Simulation summary

Task: estimate the r2SCAN0 result for K4Ge(P2S6)2 (C2/c).
Answer: formation enthalpy -0.82 eV atom⁻¹

Q: What does AM05 give for A15 triniobium germanide (Pm-3n)?
A: The formation enthalpy is -0.34 eV atom⁻¹.

Task: estimate the r2SCAN+rVV10, corrected for spin-orbit coupling result for filled skutterudite Fe4LaSb12.
Answer: formation enthalpy -0.16 eV atom⁻¹

Q: What does PBEsol give for antimony(III,V) oxide (SbO2) (Pna2_1)?
A: The formation enthalpy is -1.41 eV atom⁻¹.
When it is measured, the formation enthalpy is -214 kcal/mol for Sb2O4 (orthorhombic, 298 K).

Task: estimate the HSE06 result for bismuth oxyselenide (Bi2O2Se) (I4/mmm).
Answer: formation enthalpy -0.90 eV atom⁻¹
As measured, Bi2O2Se (I4/mmm) has a formation enthalpy of -437.7 kJ/mol (298 K, temperature dependence of measured decomposition pressure).

Task: estimate the r2SCAN+rVV10 result for CaCl2-type calcium dibromide (Pnnm).
Answer: formation enthalpy -2.29 eV atom⁻¹
Experiment gives it a formation enthalpy of -682.8 kJ/mol.

Task: estimate the BLYP result for AlBr3 (P21/c) (remark: it relaxed far from the starting structure).
Answer: formation enthalpy -1.28 eV atom⁻¹
Experimentally, AlBr3 (P21/c) has a formation enthalpy of -511 kJ/mol (298 K).

Q: What does vdW-DF2 give for full-Heusler SnNbNi2?
A: The formation enthalpy is -0.05 eV atom⁻¹.

Task: estimate the r2SCAN+D4 result for indium(III) hydroxide (In(OH)3) (R-3).
Answer: formation enthalpy -1.40 eV atom⁻¹
Experimentally, In(OH)3 (Im-3) has a formation enthalpy of -895 kJ/mol, or -1.33 eV/atom (298 K).

Q: What does r2SCAN0 give for rocksalt calcia (Fm-3m)?
A: The formation enthalpy is -3.21 eV atom⁻¹.
Measurements on it find a formation enthalpy of -635.1 kJ/mol (cubic, 298 K).

Task: estimate the PBEsol result for InBr (Cmcm).
Answer: formation enthalpy -0.62 eV atom⁻¹
In experiments on InBr (Cmcm), the formation enthalpy is -175.3 kJ/mol, or -0.9084 eV/atom (298.15 K).

Q: What does r2SCANh give for gallium(III) chloride (GaCl3) (C2/m)?
A: The formation enthalpy is -1.33 eV atom⁻¹.
As measured, GaCl3 (C2/m) has a formation enthalpy of -525 kJ/mol (298 K, thermochemical tables).

Q: What does r2SCAN, corrected for spin-orbit coupling give for Sn3Zr5 (P6_3/mcm)?
A: The formation enthalpy is -0.64 eV atom⁻¹.
As measured, Sn3Zr5 (P63/mcm) has a formation enthalpy of -570 kJ/mol.

Task: estimate the PBEsol result for Na2In2GeSe6 (Cc).
Answer: formation enthalpy -0.65 eV atom⁻¹

Q: What does optB88-vdW give for SnAg2BaS4 (I222)?
A: The formation enthalpy is -0.85 eV atom⁻¹.

Q: What does PBEsol give for ytterbium monoarsenide (YbAs) (Fm-3m)?
A: The formation enthalpy is -1.18 eV atom⁻¹.
In the lab, it shows a formation enthalpy of -61.8 kcal/mol (NaCl structure).

Task: estimate the MS2 result for dipotassium peroxide (K2O2) (Cmce).
Answer: formation enthalpy -1.14 eV atom⁻¹
In the lab, it shows a formation enthalpy of -494.1 kJ/mol (298.15 K).

Task: estimate the BLYP result for Nb3Br8 (R-3m) (remark: it relaxed far from the starting structure).
Answer: formation enthalpy -0.97 eV atom⁻¹

Q: What does PBE0 give for CdBiO2Cl (P2_1/m)?
A: The formation enthalpy is -1.23 eV atom⁻¹.

Q: What does AM05 give for strontium iron arsenide (SrFe2As2) (I4/mmm)?
A: The formation enthalpy is -0.56 eV atom⁻¹.

Q: What does B3LYP give for hexagonal lanthanum oxysulphide (P-3m1)?
A: The formation enthalpy is -3.49 eV atom⁻¹.
Experimentally, it has a formation enthalpy of -1724 kJ/mol (powder, average of compiled experimental values).

Q: What does LAK give for rocksalt rubidium bromide?
A: The formation enthalpy is -1.99 eV atom⁻¹.
Experimentally, it has a formation enthalpy of -389 kJ/mol, or -2.02 eV/atom (298 K).

Q: What does PET-OMat (a learned potential that was trained on PBE), at its own relaxed structure and not DFT's give for dimolybdenum trisulfide (Mo2S3) (P2_1/m)?
A: The formation enthalpy is -0.70 eV atom⁻¹.
In the lab, it shows a formation enthalpy of -406.87 kJ/mol (298 K).

Task: estimate the PET-OMATPES (a learned potential that was trained on r2SCAN), at its own relaxed structure and not DFT's result for rhenium(III) chloride (ReCl3) (R-3m).
Answer: formation enthalpy -0.86 eV atom⁻¹
In the lab, ReCl3 (R-3m) shows a formation enthalpy of -264 kJ/mol (298 K).